Within DFT (PBEsol), ordered Sn0.5Ge0.5 [I-4m2, No. 119] (-1% [110] uniaxial strain) is found to have an a of 5.448 Å, a lattice parameter c of 3.025 Å, a density of 7.079 g/cc, a ⟨dNN⟩ of 2.827 Å, a shortest Ge–X distance (X in the first shell) of 2.827 Å and a maximum first-shell bond length around germanium of 3.025 Å.
Within DFT (PBEsol), HfTi2GeO8 [Pmm2] is found to have an a of 3.787 Å, a b lattice parameter of 3.793 Å, a lattice parameter c of 9.873 Å, a density of 5.559 g/cc and a ⟨dNN⟩ of 1.933 Å.
Within PBE+U, GdCu10P4 [C2/m, No. 12] is found to have an a of 23.05 Å, a b lattice parameter of 3.822 Å, a lattice parameter c of 9.539 Å and an angle between the a and c axes of the conventional cell of 94.40 °.
ordered Cd0.5Hg0.5S0.5Se0.5 [R3m, No. 160] was studied in DFT (PBEsol), where its a equals 4.237 Å, its lattice parameter c equals 20.72 Å, its density equals 6.557 g/cc, its ⟨dNN⟩ equals 2.561 Å, its shortest S–X distance (X in the first shell) equals 2.527 Å and its maximum first-shell bond length around sulfur equals 2.571 Å.
Within r2SCAN meta-GGA, WMoN2 [Imm2] (+1% uniaxial strain along [100]) is found to have an a of 2.880 Å, a b lattice parameter of 11.42 Å, a lattice parameter c of 4.939 Å, a density of 12.59 g/cc, a ⟨dNN⟩ of 2.166 Å and a shortest Mo–X distance (X in the first shell) of 2.167 Å.
CaCu5-type YNi5 was studied in DFT (PBEsol), where its a equals 4.809 Å, its lattice parameter c equals 3.902 Å, its density equals 8.127 g/cc and its ⟨dNN⟩ equals 2.458 Å. In the lab, it shows a = 4.893, c = 3.975 Å (hexagonal) and a density of 7.76 g/cm³ (CaCu5 type, X-ray density from lattice constants).
Cd3Mn2O7 [I4/mmm, No. 139] was studied in PBE+U, where its a equals 3.765 Å and its lattice parameter c equals 19.40 Å.
Within DFT (PBE), NdNi2Sb2 [P4/nmm, No. 129] is found to have an a of 4.475 Å and a lattice parameter c of 10.01 Å.
Within DFT (PBEsol), Fe2PdMn [P3m1, No. 156] (+1% isotropic strain within the (0001) plane) (remark: not the ground state; doubtful) is found to have an a of 2.586 Å, a lattice parameter c of 8.089 Å, a density of 9.677 g/cc, a ⟨dNN⟩ of 2.431 Å, a shortest Mn–X distance (X in the first shell) of 2.342 Å and a maximum first-shell bond length around manganese of 2.624 Å.
Within DFT (PBEsol), Sc2Ga3AlN6 [P3m1, No. 156] is found to have an a of 3.045 Å, a lattice parameter c of 14.70 Å, a density of 5.768 g/cc and a ⟨dNN⟩ of 2.124 Å.
BC2N [P2221, No. 17] (P = 6 GPa) was studied in DFT (PBE), where its a equals 3.583 Å, its b lattice parameter equals 3.632 Å, its lattice parameter c equals 3.589 Å, its density equals 3.473 g/cc, its ⟨dNN⟩ equals 1.548 Å and its shortest C–X distance (X in the first shell) equals 1.534 Å.
MnCoF4 [Cmm2, No. 35] (-1.6% [010] uniaxial strain) was studied in DFT (PBE), where its a equals 6.823 Å, its b lattice parameter equals 6.726 Å, its lattice parameter c equals 3.301 Å, its density equals 4.163 g/cc, its ⟨dNN⟩ equals 2.055 Å and its shortest Mn–X distance (X in the first shell) equals 2.086 Å.
NiCu2Zn [P4/mmm] was studied in DFT (PBEsol), where its a equals 3.542 Å, its lattice parameter c equals 3.646 Å, its density equals 9.116 g/cc, its ⟨dNN⟩ equals 2.505 Å, its shortest Zn–X distance (X in the first shell) equals 2.505 Å and its maximum first-shell bond length around zinc equals 2.542 Å. When it is measured, a = 3.635, c = 3.635 Å (diffraction).
h-BN [P63/mmc] (-0.5% biaxial strain in the (0001) plane) was studied in rev-vdW-DF2, where its a equals 2.497 Å, its lattice parameter c equals 6.543 Å, its density equals 2.332 g/cc, its ⟨dNN⟩ equals 1.442 Å, its shortest N–X distance (X in the first shell) equals 1.442 Å and its maximum first-shell bond length around nitrogen equals 1.442 Å. As measured, unstrained BN (hexagonal (layered), P63/mmc) has a = 2.504, c = 6.661 Å. As measured, unstrained BN (hexagonal, P63/mmc) has a density of 2.25 g/cm³ (theoretical).
K2MgPtF6 [I4/mmm, No. 139] (P = 5 GPa) was studied in DFT (PBE), where its a equals 5.563 Å, its lattice parameter c equals 9.543 Å, its density equals 4.628 g/cc, its ⟨dNN⟩ equals 2.119 Å and its average of the 4 shortest interatomic distances from the Pt site equals 1.975 Å.
akimotoite (MgSiO3) was studied in DFT (PBEsol), where its a equals 4.746 Å, its lattice parameter c equals 13.59 Å, its density equals 3.772 g/cc and its ⟨dNN⟩ equals 1.817 Å. Experimentally, MgSiO3 (R-3) has a = 4.722, c = 13.56 Å (ilmenite, hexagonal setting, powder X-ray diffraction) and a density of 3.81 g/cm³ (ilmenite, from X-ray cell).
monoclinic ZrO2 [P21/c] (+1.5% biaxial strain in the (001) plane) was studied in DFT (PBE), where its a equals 5.254 Å, its b lattice parameter equals 5.306 Å, its lattice parameter c equals 5.305 Å, its density equals 5.626 g/cc, its ⟨dNN⟩ equals 2.112 Å and its shortest O–X distance (X in the first shell) equals 2.079 Å. When ZrO2 (P21/c) is measured, a = 5.147, b = 5.205, c = 5.319 Å (powder XRD, on the paper's own axes). When unstrained ZrO2 (baddeleyite, P21/c) is measured, the density is 5.73 g/cm³ (single crystal, approximate, natural mineral).
Within DFT (PBEsol), Ti2SO [Imm2, No. 44] (-1% [100] uniaxial strain) is found to have an a of 2.956 Å, a b lattice parameter of 6.119 Å, a lattice parameter c of 5.343 Å, a density of 4.941 g/cc, a ⟨dNN⟩ of 2.225 Å and a shortest O–X distance (X in the first shell) of 2.183 Å.
ReNbTe4 [P-6m2, No. 187] (P = 4 GPa) was studied in rev-vdW-DF2, where its a equals 3.569 Å, its lattice parameter c equals 13.01 Å, its density equals 9.135 g/cc and its ⟨dNN⟩ equals 2.732 Å.
ordered W0.5Mo0.5SSe [P3m1, No. 156] (P = 0.5 GPa) was studied in PBE+D3(BJ), where its a equals 3.207 Å, its lattice parameter c equals 24.71 Å, its density equals 7.570 g/cc, its ⟨dNN⟩ equals 2.456 Å, its shortest W–X distance (X in the first shell) equals 2.410 Å and its maximum first-shell bond length around tungsten equals 2.530 Å.
ScPb2TaO6 [Pmm2, No. 25] was studied in DFT (PBEsol), where its a equals 4.032 Å, its b lattice parameter equals 5.769 Å, its lattice parameter c equals 5.844 Å, its density equals 8.996 g/cc, its ⟨dNN⟩ equals 2.081 Å and its shortest Pb–X distance (X in the first shell) equals 2.292 Å.
Within DFT (PBEsol), HfZr2TaSi4 [Pmmm, No. 47] is found to have an a of 3.791 Å, a b lattice parameter of 4.689 Å, a lattice parameter c of 7.594 Å, a density of 8.050 g/cc and a ⟨dNN⟩ of 2.668 Å.
Within DFT (PBEsol), MgCd2Se3 [Imm2, No. 44] is found to have an a of 4.281 Å, a b lattice parameter of 12.80 Å, a lattice parameter c of 6.021 Å, a density of 4.892 g/cc and a ⟨dNN⟩ of 2.591 Å.
Within DFT (PBE), Al6Se7 [P21/m, No. 11] (+2% isotropic strain within the (100) plane) is found to have an a of 8.778 Å, a b lattice parameter of 3.900 Å, a lattice parameter c of 17.21 Å, a density of 4.094 g/cc, a ⟨dNN⟩ of 2.555 Å and a shortest Se–X distance (X in the first shell) of 2.475 Å.